First-principles data

w-boron nitride; DFT (PBE); computed minimum vertical band gap: 8.241 eV [experiment: BN (hexagonal (layered), P63/mmc): smallest direct gap 6.42 eV (film, 300 K, photocurrent excitation spectroscopy)]
Cs2AgYCl6 (Fm-3m), on the lattice of Cs2AgSbCl6; optB88-vdW; computed minimum vertical band gap: 4.217 eV
Sc₂InGaN₄ (Cmmm); HSE06 hybrid DFT; computed minimum vertical band gap: 1.700 eV
rutile tin(IV) oxide, starting from orthorhombic Pnnm; DFT-LDA; computed minimum vertical band gap: 0.849 eV [experiment: band gap 3.5 eV (rutile)]